Computed values

HSE gives tetragonal In2CdF4 [I4/mmm, tetragonal] (+1.2% biaxial strain in the (001) plane) a theoretical band-gap energy of 1.23 eV. HSE gives rhombohedral In3Al4P4As3 [R3m, rhombohedral] a theoretical band-gap energy of 1.34 eV. DFT-LDA predicts that tetragonal CuGa3P2Se2 [P-4m2, tetragonal] (on the lattice of CuAl3P2Se2) has a theoretical band-gap energy of 0.47 eV. RS-DDH gives chalcopyrite beryllium silicon nitride (+1.5% biaxial strain in the (100) plane) a theoretical band-gap energy of 5.26 eV. HSE predicts that rhombohedral NaBiHf2O6 [R3, rhombohedral] (+3% uniaxial strain along [11-20], other dimensions held) has a theoretical band-gap energy of 4.57 eV. r²SCAN gives tetragonal Sc2Ti2BiSb [I4mm, tetragonal] a theoretical band-gap energy of 0.00 eV. rVV10 predicts that triclinic C2BrNO [P-1, triclinic] (at 3 GPa) has a theoretical band-gap energy of 2.12 eV. HSE predicts that cubic Rb2HfBr6 [Fm-3m, cubic] (on the lattice of Rb2HfCl6) has a theoretical band-gap energy of 4.18 eV. r²SCAN predicts that cubic BaLaSn2O6 [Fm-3m, cubic] has a theoretical band-gap energy of 0.00 eV. r2SCAN+rVV10 gives trigonal Ni2Sn3 [P-3m1, trigonal] a theoretical band-gap energy of 0.00 eV. vdW-DF-cx gives TiZn3 [P63/mmc] a theoretical band-gap energy of 0.00 eV. HSE12s gives tetragonal LaZn2Sb [P4/mmm, tetragonal] a theoretical band-gap energy of 0.00 eV. sX-LDA gives trigonal GaAl3N2As2 [P3m1, trigonal] a theoretical band-gap energy of 0.00 eV. GGA-PBEsol gives Rh2CuZn3 [Cmmm] a theoretical band-gap energy of 0.00 eV. HISS predicts that rhombohedral CsBr3 (cesium tribromide) [R-3m, rhombohedral] has a theoretical band-gap energy of 3.87 eV. r2SCAN+D3(BJ)-ATM gives rhombohedral CdHfO3 (cadmium hafnate) [R-3, rhombohedral] (on the lattice of CaHfO3) a theoretical band-gap energy of 3.42 eV. HSE predicts that AgY2Sc [P4/mmm] has a theoretical band-gap energy of 0.00 eV. HISS gives monoclinic Na2ZnSnSeTe3 [Cm, monoclinic] a theoretical band-gap energy of 1.28 eV. HSE12 predicts that rhombohedral VFeF6 [R-3, rhombohedral] (+2% biaxial strain in the (0001) plane) (remark: doubtful: the cell's symmetry or starting geometry may have kept it from a lower structure) has a theoretical band-gap energy of 3.29 eV. rev-vdW-DF2 predicts that CdZn3SeTe3 [Amm2] has a theoretical band-gap energy of 0.17 eV. HSE predicts that SnSe [P63mc] has a theoretical band-gap energy of 0.29 eV. In the lab, SnSe (orthorhombic (GeS-type, Pnma)) shows a band gap of 0.99 eV (single crystal, 20 K, x-polarised optical absorption). DFT-LDA gives monoclinic W4S7Se [Cm, monoclinic] a theoretical band-gap energy of 0.93 eV. DFT-LDA predicts that niobium gallium carbide MAX phase (+0.75% biaxial strain in the (0001) plane) has a theoretical band-gap energy of 0.00 eV. PBE0 gives orthorhombic SrCaMgPAs [Cmc21, orthorhombic] a theoretical band-gap energy of 2.49 eV.